Computed values

monoclinic In2O3 [C2/m], +1% uniaxial strain parallel to [001]
functional: DFT (PBEsol)
volume per atom: 13.3 A^3/atom
experimental value: unstrained In2O3 (R-3c): volume 12.61 Å³/atom (diffraction)

LiC [Immm], +2.4% biaxial strain in the (001) plane
functional: HSE06@PBE
calculated bandgap energy: 4.65 eV

ordered SnTe0.5S0.5Se, sheet, ε_biax = +1.5% in plane
functional: DFT (PBE)
remark: doubtful
E_vac − EF: 5.24 eV

tetragonal ScPb2NbO6 [P4/mmm]
functional: r2SCAN meta-GGA
calculated smallest valence-to-conduction band gap at the same k-point: 1.793 eV
experimental value: ScPb2NbO6 (alloy, Pm-3m): band gap 3.2 eV (optical absorption edge)

tetragonal HfVN2 [P4/mmm]
functional: PET-OMat-S (machine-learned potential)
volume per atom: 10.5 A^3/atom

AuCu3Sn4 [C2], +1% biaxial strain in the (001) plane, other dimensions held
functional: r2SCAN+rVV10
calculated bandgap energy: 0.00 eV

rhombohedral ordered InP0.5As0.25Sb0.25 [R3m], (0001)-plane biaxial strain: +0.8%
functional: LAK
strain energy: 1.208 meV atom⁻¹
average in-plane stress (tensile positive): 0.900 GPa

fluorite-type Al2Cu, P = 5 GPa
functional: PBE+D3
volume per atom: 14.9 A^3/atom
experimental value: Al2Cu (I4/mcm) at ambient pressure: volume 14.96 Å³/atom (diffraction)